DFT results

We ran PBE on Al<sub>2</sub>Au<sub>3</sub>Co<sub>3</sub> (Fmmm) and found that its net moment is 0.33 μB/atom. When SnSi<sub>3</sub>C<sub>4</sub> (P-43m) (under uniaxial strain of +1.6% in the [111] direction) is calculated with GW (G0W0 from PBE), the calculated smallest direct gap is 2.406 eV. When TiZrPb<sub>2</sub>O<sub>6</sub> (R3m) is calculated with r²SCAN (remark: doubtful: it includes the strain energy of another functional's geometry), the energy relative to the Pmm2 structure is -0.93 meV/atom. When tetragonal Ruddlesden-Popper Hf<sub>2</sub>Sr<sub>3</sub>O<sub>7</sub> (under 1.5 GPa pressure) is calculated with HSE06, the calculated smallest direct gap is 5.506 eV. We ran LDA on ZrHfSe<sub>4</sub> (Pmmn) and found that its energy of formation is -1.09 eV/atom. When Al<sub>2</sub>SeS (P-6m2) is calculated with PBE+D3(BJ), the lowest optical phonon at the zone centre (negative if imaginary) is 25.33 cm⁻¹. Measurements on RuBaO3 (Pm-3m) find a saturation moment per atom of 0.16 μB (3C cubic perovskite). We ran r²SCAN on cubic perovskite RuBaO<sub>3</sub> (Pm-3m) and found that its net moment is 0.46 μB/atom. Measurements on ZnO (wurtzite, P63mc) at ambient pressure find a band gap of 3.37 eV. We ran HSE06@PBE on ZnO (P4<sub>2</sub>/mnm) (under 3 GPa pressure) and found that its calculated smallest direct gap is 2.645 eV. In experiments on NaBiS2 (alloy, Fm-3m), the band gap is 1.4 eV (nanostructure, optical absorption). We ran PBE+D3(BJ) on NaBiS2 (R-3m) (at 4.5 GPa) and found that its calculated smallest direct gap is 1.487 eV. When TiZr<sub>2</sub>HfO<sub>8</sub> (I-4) (+0.5% biaxial strain parallel to (110)) is calculated with PBE, the lattice constant c is 10.59 Å, the density is 6.590 g/cm³, the mean distance to the nearest neighbour is 1.981 Å, the shortest distance from Ti to its first shell of neighbours is 1.856 Å, the longest distance from Ti to its first shell of neighbours is 1.870 Å and the strain normal to the (110) plane is -0.726 %. We ran r²SCAN+D3(BJ) on AlGaAs<sub>2</sub> (P-3m1) and found that its density of states within about 0.2 eV of the Fermi level is 0.321 states/eV per atom and its mean Fermi velocity is 6.963 10⁵ m/s. We ran PET-OMat-S (machine-learned potential) on Al3P3As8 (P-6) and found that its energy of formation is 0.10 eV/atom. When BiSb3Se3Te3 (R3m) (+0.8% biaxial strain in the (001) plane) is calculated with HSE06 (remark: doubtful: the step to a band edge, which was taken from another method's bands, may not hold here), the calculated smallest direct gap is 0.251 eV. In experiments on unstrained TiSrO3 (Pm-3m), the band gap is 3.2 eV (bulk). We ran HSE06 on cubic TiSrO<sub>3</sub> (-0.5% biaxial strain parallel to (001)) and found that its calculated band gap is 3.24 eV. When ZnCdSSe (P3m1) is calculated with r²SCAN, the lowest optical phonon at the zone centre (negative if imaginary) is 45.67 cm⁻¹. We ran EDIP (force field) on β-SiC (-1% biaxial strain parallel to (001)) and found that its lowest optical phonon at the zone centre (negative if imaginary) is 1077 cm⁻¹. We ran PBEsol on Ga<sub>2</sub>InSb<sub>3</sub> (I-4m2) (-1.2% biaxial strain parallel to (100)) and found that its energy relative to the unstrained cell is 2.695 meV/atom and its mean in-plane stress, positive in tension is -1.166 GPa. We ran PBE on Ag<sub>2</sub>O<sub>3</sub> (Fdd2) (under uniaxial strain of -1% in the [001] direction) and found that its mean electron mass is 0.88 m_e. We ran r²SCAN on W<sub>3</sub>Ge<sub>2</sub>Si<sub>4</sub> (Cm) (+0.75% biaxial strain parallel to (100)) and found that its volume is 14.1 Å³/atom. When Ge<sub>2</sub>Si (P3m1) (+1.5% biaxial strain parallel to (0001)) is calculated with Tersoff (force field), the volume is 22.2 Å³/atom. When Ni2Cu3 (C2/m) (+1.2% biaxial strain in the (001) plane) is calculated with EAM (force field), the volume is 11.8 Å³/atom. When unstrained TiBaO3 (tetragonal, P4mm) is measured, the smallest direct gap is 3.13 eV (single crystal, 298 K, from k^2 extrapolation, optical absorption edge). When orthorhombic perovskite TiBaO<sub>3</sub> (-2.4% biaxial strain parallel to (001)) is calculated with GW (G0W0 from PBE), the calculated smallest direct gap is 3.738 eV. We ran GFN1-xTB (tight binding) on SnGe (P6<sub>3</sub>mc) (+2.4% biaxial strain parallel to (11-20)) (remark: without LO-TO splitting) and found that its top optical phonon is 230 cm-1. We ran PBE on Pb<sub>7</sub>S<sub>4</sub>Se<sub>3</sub> (R-3m) (ordering with R-3m symmetry, 43% of pairs unlike) and found that its volume is 28.3 Å³/atom. Experimentally, S (Fddd) at ambient pressure has a volume of 25.78 Å³/atom (diffraction). When S (P3<sub>2</sub>21) (under 3 GPa pressure) is calculated with revPBE+D3, the volume is 20.2 Å³/atom. When InSc<sub>2</sub>YN<sub>4</sub> (I-4m2) (+0.75% biaxial strain parallel to (001)) is calculated with r²SCAN (remark: doubtful), the static permittivity is 80.7. We ran PBEsol on CaGe<sub>2</sub> (P6<sub>3</sub>mc) (+1% biaxial strain parallel to (0001)) and found that its calculated band gap is 0.00 eV. In experiments on LiAsF6 (R-3), a = 5.016, c = 13.028 Å (powder XRD). We ran PBE on LiAsF<sub>6</sub> (R-3) (remark: doubtful) and found that its lattice constant a is 5.167 Å. When graphite (C) (P6<sub>3</sub>/mmc) (-0.5% biaxial strain parallel to (0001)) is calculated with GFN1-xTB (tight binding), the lowest optical phonon at the zone centre (negative if imaginary) is 20.90 cm⁻¹. When Sn<sub>2</sub>SbBr (Amm2) (under 1.5 GPa pressure) is calculated with rVV10, the volume is 29.8 Å³/atom. When Al<sub>5</sub>GaP<sub>2</sub>Sb<sub>4</sub> (Cm) (under uniaxial strain of +4.5% in the [010] direction) is calculated with PW91, the calculated smallest direct gap is 0.340 eV. When AlP (phase not stated) at ambient pressure is measured, the band gap is 2.45 eV (approximate). When wurtzite AlP (P6<sub>3</sub>mc) (under 2 GPa pressure) is calculated with HSE06@PBE, the calculated band gap is 2.66 eV.